Task: estimate the DFT-HSE06 result for gahnite (zinc aluminate) (ε_biax = -0.5% in the (001) plane).
Answer: calculated band gap 6.02 eV

Task: estimate the r2SCAN+rVV10 result for AgFeS2 [I-4].
Answer: calculated band gap 0.74 eV
Experiment gives AgFeS2 (I-42d) a band gap of 0.88 eV (nanostructure, optical measurements on nanowire ensembles).